First-principles data

Within GGA-PBEsol, Sr4PbTe5 [I4/mmm] is found to have a bulk elastic modulus of 37 GPa.
Within rev-vdW-DF2, body-centered tetragonal In (+3% biaxial strain in the (100) plane) is found to have a V/N of 27.9 Å³/atom. As measured, unstrained In (I4/mmm) has a volume of 26.14 Å³/atom (diffraction).
Within WC, ordered Cd$_{0.5}$Hg$_{0.5}$Se$_{0.5}$Te$_{0.5}$ [Pm] (+1.6% uniaxial strain along [001]) is found to have a V/N of 31.8 Å³/atom.
Ba$_{5}$Sb$_{2}$OSe [P4/mmm] was studied in HSE, where its lattice parameter a equals 5.169 angstrom, its unit cell dimension c equals 12.51 angstrom, its density ρ equals 5.091 g/cm³ and its average nearest-neighbor distance equals 3.123 angstrom.
VNi [P4/mmm] was studied in TM, where its V/N equals 11.6 Å³/atom.
Within HSE, BaAg$_{2}$O$_{2}$ [I4$_{1}$/amd] is found to have a theoretical band gap E$_{g}$ of 3.06 eV.
AuSnAs [P3m1] was studied in r²SCAN, where its formation energy equals -0.01 eV per atom.
Within GGA-PBEsol, Sc2GaP [R-3m] is found to have a lowest optical phonon frequency at Γ (imaginary shown as negative) of 140.5 cm^-1, a phonon-limited basal-plane resistivity at 300 K of 32.03 μΩ·cm, a c-axis ρ$_{e}$-ph at 300 K of 37.01 μΩ·cm, a λ of 0.481 and an electron mean free path at 300 K of 5.586 nm.
Within optB88-vdW, NiCoS2 [P-4m2] (+0.5% uniaxial strain along [100]) is found to have a net spin moment of 0.00 Bohr magnetons per atom.
Mg$_{2}$NiPd [Fm-3m] was studied in PET-OMat-S (machine-learned potential), where its G$_{H}$ equals 21.00 GPa, its Hill Young's modulus E$_{H}$ equals 58.57 GPa, its elastic stiffness constant C$_{11}$ equals 94.63 GPa, its elastic stiffness constant C$_{12}$ equals 91.86 GPa, its elastic stiffness constant C$_{44}$ equals 63.48 GPa and its Poisson's ratio (Hill) equals 0.395.
Within GGA-PBEsol, Zr$_{2}$Pt$_{2}$GeC [R3m] is found to have a reciprocal of the direction-averaged inverse hole effective mass of 0.272 mₑ.
Within GGA-PBEsol, Na$_{2}$AgBr$_{3}$ [I4/mmm] is found to have an ε$_{s}$ of 10.3.
Within HISS, Ni$_{2}$PdPt$_{3}$Sb$_{6}$ [R-3] is found to have a V/N of 19.1 Å³/atom.
Within r2SCAN+D3(BJ), MgSnF$_{6}$ [R-3] is found to have a formation energy of -3.19 eV per atom.
BaLaNO [R3m] (+1% biaxial strain in the (10-10) plane) was studied in HSE, where its theoretical smallest valence-to-conduction band gap at the same k-point equals 2.051 eV, its E$_{strained}$ − E$_{unstrained}$ equals 1.321 meV/atom and its half-trace of the in-plane stress tensor (compression negative) equals 1.175 GPa.
Within LDA, Sc$_{3}$Rh$_{2}$Zn [P4/mmm] is found to have a formation energy of -0.81 eV per atom.